formula & symmetry & system & functional & remark & result & experimental value \\
\hline
Pt3TeS2Se3 & No. 8 & uniaxial [010] strain of -3%, laterally clamped & r2SCAN+D3(BJ) & - & density of states within about 0.2 eV of the Fermi level 0.096 states/eV per atom; energy relative to the unstrained cell 11.16 meV/atom; uniaxial stress, positive in tension -5.742 GPa & - \\
ZrTe2S & No. 11 & in the unit cell of TiTe2S & HSE06+D3(BJ) & - & density of states within about 0.2 eV of the Fermi level 0.152 states/eV per atom & - \\
Ca2FeO2F2 & I4/mmm & - & DFT-PBEsol & - & density of states within about 0.2 eV of the Fermi level 0.316 states/eV per atom; spin polarisation near the Fermi level -56.73 %; largest spin moment on one atom 2.290 μB & - \\
MgYIr2In2 & No. 164 & - & LDA+SOC & - & density of states within about 0.2 eV of the Fermi level 0.424 states/eV per atom & - \\
La2Ni2Ga & No. 71 & - & MVS & - & density of states within about 0.2 eV of the Fermi level 0.694 states/eV per atom & - \\
TiNbAlC & No. 186 & - & TPSS & - & density of states within about 0.2 eV of the Fermi level 0.345 states/eV per atom & - \\
face-centered cubic Au & - & - & WC & - & density of states within about 0.2 eV of the Fermi level 0.287 states/eV per atom; mean Fermi velocity 13.25 10⁵ m/s; Drude plasma energy (mean over directions) 8.868 eV; resistivity times mean free path, ρλ (mean over directions) 8.405 10⁻¹⁶ Ω m² & plasma energy = 9 eV (Drude, interband term separate) \\
IrCu & Pm-3m & - & HSE12 & - & density of states within about 0.2 eV of the Fermi level 1.375 states/eV per atom; mean Fermi velocity 4.095 10⁵ m/s & - \\
RuRhPtAl3 & No. 38 & -1.5% (001) biaxial strain & AM05 & - & density of states within about 0.2 eV of the Fermi level 0.211 states/eV per atom & - \\
TbRu2B2 & No. 139 & uniaxial strain ε = -0.5% along [110] & PBEsol+SOC & - & density of states within about 0.2 eV of the Fermi level 1.684 states/eV per atom; largest spin moment on one atom 5.759 μB; largest orbital moment on one atom, in size 1.476 μB & - \\
Pd2Tl3 & No. 164 & -2.4% (10-10) biaxial strain, out-of-plane dimension fixed & DFT-PBEsol & - & density of states within about 0.2 eV of the Fermi level 0.267 states/eV per atom; energy relative to the unstrained cell 16.69 meV/atom; mean in-plane stress, positive in tension -5.568 GPa & - \\
NiAl2 & No. 189 & in the unit cell of IrAl2 & MS-B86bl & - & density of states within about 0.2 eV of the Fermi level 0.383 states/eV per atom & - \\
VPtGe & P21/m & +3% biaxial strain in the (100) plane & rVV10 & - & density of states within about 0.2 eV of the Fermi level 0.615 states/eV per atom & - \\
TaVAsP & No. 44 & - & DFT (r2SCAN) & - & density of states within about 0.2 eV of the Fermi level 0.200 states/eV per atom; mean Fermi velocity 2.824 10⁵ m/s & - \\
Hf2WNi & No. 123 & - & MS0 & - & density of states within about 0.2 eV of the Fermi level 0.798 states/eV per atom; mean Fermi velocity 4.134 10⁵ m/s & - \\
Ca2AuNi2 & Immm & - & r2SCAN+rVV10 & - & density of states within about 0.2 eV of the Fermi level 0.470 states/eV per atom & - \\
rhombohedral LaFeO3 & R-3c & -2% uniaxial strain along [0001] & DFT (LDA) & - & density of states within about 0.2 eV of the Fermi level 0.484 states/eV per atom; spin polarisation near the Fermi level -49.62 %; largest spin moment on one atom 3.455 μB & unstrained LaFeO3 (Pnma): ordered moment = 4.65 μB (for Fe, 43 K, neutron powder diffraction) \\
TaZn2 & No. 139 & - & r2SCAN+SOC & - & density of states within about 0.2 eV of the Fermi level 0.292 states/eV per atom; mean Fermi velocity 6.981 10⁵ m/s & - \\
ZrMoSi2 & No. 11 & - & DFT (r2SCAN) & - & density of states within about 0.2 eV of the Fermi level 0.405 states/eV per atom & - \\
TaRuIrAl & Pmmm & - & WC & - & density of states within about 0.2 eV of the Fermi level 0.472 states/eV per atom; mean Fermi velocity 4.932 10⁵ m/s & - \\
HfNb2 & Cmmm & - & LDA (VWN) & - & density of states within about 0.2 eV of the Fermi level 1.390 states/eV per atom & - \\
TiNiAl & No. 194 & - & DFT (LDA) & - & density of states within about 0.2 eV of the Fermi level 0.787 states/eV per atom & - \\
Ga2Al2BSb5 & R3m & - & DFT (LDA) & - & density of states within about 0.2 eV of the Fermi level 0.033 states/eV per atom & - \\
HfPt2In & P4/mmm & - & SOGGA & - & density of states within about 0.2 eV of the Fermi level 0.470 states/eV per atom; mean Fermi velocity 4.944 10⁵ m/s & - \\
VMo2AlN4 & No. 156 & - & MS1 & - & density of states within about 0.2 eV of the Fermi level 0.478 states/eV per atom & - \\
W2Ir3Zn & No. 123 & - & DFT (r2SCAN) & - & density of states within about 0.2 eV of the Fermi level 0.431 states/eV per atom; Drude plasma energy (mean over directions) 6.587 eV; Drude plasma energy (in the basal plane) 7.059 eV; Drude plasma energy (along c) 5.521 eV; resistivity times mean free path, ρλ (mean over directions) 8.915 10⁻¹⁶ Ω m²; resistivity times mean free path, ρλ (in the basal plane) 7.823 10⁻¹⁶ Ω m² & - \\
Hf4AlC2As & No. 187 & - & r2SCAN-L & - & density of states within about 0.2 eV of the Fermi level 0.411 states/eV per atom & - \\
NiAs-type CrTe & - & - & DFT (LDA) & - & density of states within about 0.2 eV of the Fermi level 0.690 states/eV per atom; spin polarisation near the Fermi level 44.04 %; largest spin moment on one atom 3.690 μB & ordered moment = 2.45 μB (NiAs type, for Cr) \\
Ba2Nb2Se2OF2 & No. 139 & - & DFT (r2SCAN) & doubtful & density of states within about 0.2 eV of the Fermi level 0.423 states/eV per atom & - \\
Mo2O3 & No. 167 & - & optB86b-vdW & - & density of states within about 0.2 eV of the Fermi level 0.154 states/eV per atom & - \\
YPdCd4 & No. 216 & - & hybrid DFT (HSE06) & - & density of states within about 0.2 eV of the Fermi level 0.575 states/eV per atom & - \\
Nb5Cr & No. 123 & - & DFT-PBEsol & - & density of states within about 0.2 eV of the Fermi level 1.290 states/eV per atom & - \\